Calculated properties

crystal; space group; case; measured; functional; result
Y4H11F; Cm; -; -; r2SCAN+D3(BJ); calculated lowest direct bandgap 1.941 eV
Cu2In5GaP4S4; I-42m; -; -; hybrid DFT (HSE06); calculated lowest direct bandgap 1.253 eV
monoclinic HfPt₂Se₆; C2/m, No. 12; -; -; HLE17; calculated lowest direct bandgap 1.089 eV
InGa3Al4N8; P3m1; -; -; PBEsol+D3(BJ); calculated lowest direct bandgap 1.400 eV
monoclinic KAuCdTe₂; P2/c, No. 13; -; -; N12-SX; calculated lowest direct bandgap 2.724 eV
Te2Se; R3m; -1.2% biaxial strain in the (0001) plane; -; GW (G₀W₀@r2SCAN); calculated lowest direct bandgap 1.075 eV
rhombohedral Cs₄RbCuSb₂; R-3m, No. 166; uniaxial strain ∥ [1-100]: +1%; -; DFT (r2SCAN); calculated lowest direct bandgap 1.370 eV
rhombohedral Mg₃S₂Se; R3m, No. 160; -; -; hybrid DFT (HSE06); calculated lowest direct bandgap 3.809 eV
Mg3BN3; P4/mmm; +2% biaxial strain in the (001) plane; -; HSE12s; "calculated lowest direct bandgap 1.417 eV; median energy of optical transitions 9.130 eV"
stannite Cu2CdSiTe4; I-42m; +2.4% biaxial strain in the (110) plane; -; hybrid DFT (HSE06); "calculated lowest direct bandgap 1.080 eV; hole effective mass m_h* harmonically averaged over directions 0.242 m_0; strain energy 9.140 meV/atom; ⟨σ_∥⟩ (tension positive) 2.133 GPa"
orthorhombic Ta₂MoO₈; Cmmm, No. 65; -; -; LAK; calculated lowest direct bandgap 0.850 eV
trigonal NaBaLaBr₆; P3, No. 143; +1% (0001) biaxial strain; -; hybrid DFT (HSE06); "calculated lowest direct bandgap 5.159 eV; strain energy 0.675 meV/atom; ⟨σ_∥⟩ (tension positive) 0.353 GPa"
cassiterite (SnO₂); -; -; band gap = 3.54 eV (tetragonal, 300 K); GLLB-SC; calculated lowest direct bandgap 3.022 eV
CaPbTl2Se2I2; R3m; on the lattice of CaPbTl2Se2Br2; -; hybrid DFT (HSE06); calculated lowest direct bandgap 1.788 eV
3C-AlN; -; -; AlN (F-43m): smallest direct gap = 5.93 eV (film, spectroscopic ellipsometry); SCAN+rVV10; calculated lowest direct bandgap 4.904 eV
monoclinic C₆H₆Te₆; P2₁/c, No. 14; -; -; HSE06+D3(BJ); calculated lowest direct bandgap 2.623 eV